Computed values

| Crystal | Symmetry | System | Theory | Remark | Result | measured |
|---|---|---|---|---|---|---|
| monoclinic VHfO<sub>4</sub> | C2/m, monoclinic | O-site N (N<sub>O</sub>) (site 1 of 4), on 1 of 24 sublattice sites | HSE12 | doubtful | calculated widest band gap in the vicinity of the Fermi level 3.803 eV | - |
| Sr2CaSnTe4 | P2/m | neutral Ca vacancy, 32-atom cell | LDA | - | calculated widest band gap in the vicinity of the Fermi level 1.704 eV; calculated energy gap between occupied and unoccupied states 0.000 eV | - |
| ZnSnTe<sub>2</sub> | - | freestanding sheet | HSE06 | - | calculated widest band gap in the vicinity of the Fermi level 1.761 eV; calculated energy gap between occupied and unoccupied states 1.761 eV | - |
| RbAgSe3 | C2/c | - | HSE06 | - | calculated widest band gap in the vicinity of the Fermi level 1.282 eV; calculated energy gap between occupied and unoccupied states 1.282 eV | - |
| MgCd2ZnO4 | Cm | - | HSE06 | - | calculated widest band gap in the vicinity of the Fermi level 1.979 eV; calculated energy gap between occupied and unoccupied states 1.979 eV | - |
| trigonal AlB<sub>5</sub>N<sub>6</sub> | P3m1, trigonal | - | LC-ωPBE | - | calculated widest band gap in the vicinity of the Fermi level 10.09 eV; calculated energy gap between occupied and unoccupied states 10.09 eV | - |
| BeO | Pm-3n | neutral O interstitial, 48-atom cell | PBEsol+D3(BJ) | - | calculated widest band gap in the vicinity of the Fermi level 5.036 eV; calculated energy gap between occupied and unoccupied states 5.036 eV | undoped BeO (wurtzite, P63mc): band gap 10.6 eV |
| YSiTe<sub>3</sub> | - | neutral Y vacancy (V<sub>Y</sub>) in a sheet, 40-atom supercell | HISS | - | calculated widest band gap in the vicinity of the Fermi level 1.234 eV; net spin magnetic moment per cell 3 Bohr magnetons; largest single-site spin moment (m<sub>max</sub>) 0.289 Bohr magnetons | - |
| M'-YTaO4 | P2/c | Mn substituting for Ta, 1 in 4 | GW (G0W0@r²SCAN) | - | calculated widest band gap in the vicinity of the Fermi level 2.104 eV; calculated energy gap between occupied and unoccupied states 2.104 eV | YTaO4 (P2/c): optical gap 5.1 eV (at an unstated temperature, from absorption and luminescence, on a powder) |
| monoclinic AcCN<sub>2</sub>F | P2<sub>1</sub>/m, monoclinic | C-site Ge (Ge<sub>C</sub>), on 1 of 6 sublattice sites | HSEsol | - | calculated widest band gap in the vicinity of the Fermi level 3.514 eV; calculated energy gap between occupied and unoccupied states 3.514 eV | - |
| antifluorite dimagnesium silicide | - | Mg-site Nb (Nb<sub>Mg</sub>), 3.85% Nb substitution | r²SCAN | doubtful: the moment doesn't fit the electron count, so bands are partly filled on this k-mesh | calculated widest band gap in the vicinity of the Fermi level 0.229 eV; calculated energy gap between occupied and unoccupied states 0.000 eV | undoped Mg2Si (antifluorite, Fm-3m): band gap 0.77 eV (0 K) |
| BaBe2ZnB2O6F2 | P-3 | - | r²SCAN+rVV10 | - | calculated widest band gap in the vicinity of the Fermi level 6.021 eV; calculated energy gap between occupied and unoccupied states 6.021 eV | - |